First-principles data

Within DFT (PBE), Li8CoO6 (space group P63cm) is found to have a volume per atom of 9.6 Å3/atom.

ScInSi2O7 (space group C2, no. 5) was studied in DFT (PBE), where its volume per atom equals 12.1 Å3/atom.

Au2WS4 (space group P-42m, no. 111) was studied in PBE+D3(BJ), where its volume per atom equals 24.0 Å3/atom.

ordered Cd0.5Zn0.5Te (space group P3m1, no. 156) was studied in DFT (PBE), where its volume per atom equals 32.5 Å3/atom.

Within DFT (r2SCAN), YIn4N5 (space group I4/m, no. 87) ((001) plane strained biaxially by +1.5%) is found to have a volume per atom of 13.3 Å3/atom.

HfSnSi2O8 (space group P2, no. 3) ((010) plane strained biaxially by +2%) was studied in PET-OMAD-S (machine-learned potential), where its volume per atom equals 11.2 Å3/atom.

In experiments on Mg (P63/mmc) at ambient pressure, the volume is 23.24 Å³/atom (diffraction). hcp Mg (at 1.5 gigapascals) was studied in DFT (r2SCAN), where its volume per atom equals 21.7 Å3/atom.

YInGa2N4 (space group Cm, no. 8) was studied in DFT (PBE), where its volume per atom equals 12.3 Å3/atom.

Within DFT (PBEsol), Zn3SeTe2 (space group C222, no. 21) is found to have a volume per atom of 25.9 Å3/atom.

Within DFT (PBEsol), ordered Sn0.25Si0.75O2 (space group P3, no. 143) (at 1.5 gigapascals) is found to have a volume per atom of 16.8 Å3/atom.

V2AlC MAX phase (space group P63/mmc) (-1.2% uniaxial strain along [11-20]) was studied in DFT-LDA, where its volume per atom equals 11.3 Å3/atom.

Within GFN1-xTB (tight binding), Co4Ni4Si3Ge (space group Pm, no. 6) is found to have a volume per atom of 11.3 Å3/atom.

Within DFT (PBEsol), D022 TiAl3 is found to have a volume per atom of 15.6 Å3/atom.

Within PET-OMAD-S (machine-learned potential), HfNi2Si2 (space group I4/mmm, no. 139) ((001) plane strained biaxially by -1%) is found to have a volume per atom of 13.1 Å3/atom.

Within PBE+D3, ordered CdS0.5Te0.5 (space group P-4m2, no. 115) is found to have a volume per atom of 29.8 Å3/atom.

Within DFT (PBEsol), CrMnTe2 (space group Pmma, no. 51) (from an orthorhombic Pmc2_1 starting model) is found to have a volume per atom of 21.0 Å3/atom.

Within DFT (r2SCAN), TaWCr2P4 (space group Amm2, no. 38) (at 9 gigapascals) is found to have a volume per atom of 13.2 Å3/atom.

Within PET-MAD-S 1.6 (machine-learned potential), Pb2SbI (space group P3m1, no. 156) is found to have a volume per atom of 41.2 Å3/atom.

PbSnSSe (space group R3m) (at 2 GPa) was studied in DFT (r2SCAN), where its volume per atom equals 25.9 Å3/atom.

Within DFT (PBEsol), In5GaAl2N8 (space group Cm, no. 8) ((001) plane strained biaxially by -1.2%) is found to have a volume per atom of 13.4 Å3/atom.

AgCuAl3 (space group Cm, no. 8) (+2.4% uniaxial deformation along [100]) was studied in DFT (r2SCAN), where its volume per atom equals 15.2 Å3/atom.

Within DFT (PBEsol), Ag5CuSn2 (space group Pm, no. 6) (+1% uniaxial deformation along [100]) is found to have a volume per atom of 17.5 Å3/atom.

TiMoSi (space group F-43m, no. 216) was studied in LAK, where its volume per atom equals 18.3 Å3/atom.

La2Mn3AuSi4 (space group P-4m2, no. 115) was studied in SevenNet-0 (machine-learned potential), where its volume per atom equals 17.9 Å3/atom.